First-principles data

r2SCAN+D3(BJ) predicts that TiSn2S3Se3 [P3m1] has an electron effective mass m* of 0.85 m₀.
GGA-PBEsol gives CdZrZn [No. 129] a calculated energy band gap of 0.00 eV.
PET-MAD-S 1.6 (machine-learned potential) gives Pt6Cd3Ag [No. 6] a heat of formation of -0.15 eV atom⁻¹.
r²SCAN gives Ag3Cu [P4/mmm] a mean density of states in a window of roughly ±0.2 eV centred on E_F of 0.258 states/eV per atom, an average Fermi velocity of 12.05 10⁵ m/s, a direction-averaged ω_p of 8.799 eV, an in-plane Drude plasma frequency of 8.957 eV, a ħω_p,c of 8.474 eV and a (ρλ)_avg over directions of 8.579 10⁻¹⁶ Ω m².
revTPSS gives CaYSe2 [P4/mmm] a calculated energy band gap of 0.00 eV.
HSE06 gives C11b Cr2Al a min. optical phonon freq. at Γ (imag. as negative) of 270.5 1/cm.
r²SCAN gives Rh4NiRuAl6 [No. 139] (remark: without LO-TO splitting) a maximum zone-center phonon frequency (no LO-TO splitting) of 402 1/cm.
r2SCAN+D3(BJ)+SOC predicts that LaZrN2 [No. 166] (constrained to the YZrN2 lattice) has a mean density of states in a window of roughly ±0.2 eV centred on E_F of 0.221 states/eV per atom and an average Fermi velocity of 8.455 10⁵ m/s.
HSE06 gives Li3NbS3Te [R3m] a calculated energy band gap of 3.10 eV.
SevenNet-0 (machine-learned potential) predicts that Lu6Al2O [Fm-3m] has a compression modulus of 55 GPa.
r²SCAN predicts that NbMo4Si [Amm2] (remark: without LO-TO splitting) has a maximum zone-center phonon frequency (no LO-TO splitting) of 308 1/cm.
PBEsol on HSE06 bands+SOC gives wurtzite InP [P63mc] (-1.5% biaxial strain in the (10-10) plane) a direction-averaged μ_e at room temperature of 3411 cm²/(V s), an average electron mobility in the strained plane at room temperature of 3445 cm²/(V s), a mobility of electrons along the normal to the strained plane at room temperature of 3342 cm²/(V s), a hole mobility μ_h at room temperature (averaged over directions) of 237.6 cm²/(V s), an average μ_h in the strain plane at room temperature of 300.5 cm²/(V s) and an out-of-plane hole mobility at room temperature (normal to the strain plane) of 111.7 cm²/(V s). As measured, unstrained InP (F-43m) has an electron mobility of 5400 cm²/(V s) (300 K, handbook's upper value for pure samples) and a hole mobility of 150 cm²/(V s) (low-field).
HSE06 gives CsLi2CeCl6 [No. 148] a total magnetic moment per atom of 0.10 μ_B/atom.
HSE06 gives La2PtAu [No. 123] an atomic volume of 25.7 Å3/atom.
SevenNet-l3i5 (machine-learned potential) gives CuSnAsSb [No. 160] an atomic volume of 27.2 Å3/atom.
LDA predicts that FeNi2Cu [No. 123] (remark: doubtful: it includes the strain energy of another functional's geometry) has a heat of formation of 0.02 eV atom⁻¹.
SCAN+rVV10 gives ordered ZrSb0.5P0.5 [No. 194] a heat of formation of -1.27 eV atom⁻¹.
GGA-PBEsol predicts that Y2PdZnAl4 [No. 38] has a Debye temperature derived from elastic moduli of 420.6 K.
r²SCAN gives chalcopyrite ZnSiP2 [I-42d] (+1% biaxial strain in the (001) plane) a strain-induced change in total energy of 1.678 meV per atom and a mean in-plane stress (negative in compression) of 1.452 GPa.
r2SCAN+rVV10 predicts that Cu2FeBr4 [No. 121] has a heat of formation of -0.64 eV atom⁻¹.
r²SCAN gives TiNi5Sb [No. 123] a crystallographic density D_x of 8.290 g/cm^3, a mean nearest-neighbor separation of 2.523 Å, a lattice parameter a of 3.595 Å, a lattice parameter c of 7.178 Å and a mean radius of the first coordination shell around the nickel site of 2.533 Å.
HSE06 predicts that Ba2SrO3 [Immm] (+3% uniaxial strain along [010], other dimensions held) has a calculated E_g^dir of 3.790 eV.
TM predicts that ScCoC2 [No. 38] has an atomic volume of 10.3 Å3/atom.
optB88-vdW gives CaTi2Ir2 [No. 139] an atomic volume of 19.5 Å3/atom.